C<sub>14</sub>H<sub>16</sub>Cl<sub>2</sub>N<sub>2</sub>O<sub>6</sub> [P-1, triclinic], at a pressure of 2 GPa by rVV10 → V/N 8.6 Å^3/atom [observed: C14H16Cl2N2O6 (P-1) at ambient pressure: volume 9.91 Å³/atom (180 K, diffraction)]
C<sub>6</sub>H<sub>3</sub>I<sub>2</sub>NSe<sub>3</sub> [P-1, triclinic], uniaxial strain ε = -1.5% along [010] by rVV10 → V/N 17.9 Å^3/atom
Mg8Ag6AlIn [I4/mmm] by DFT (LDA) → N(E) within ~0.4 eV of E<sub>F</sub> 0.302 states/eV per atom
Ca2VO4 [Pbam], spins ferromagnetic by LDA+U → net magnetization 0.14 μ_B/atom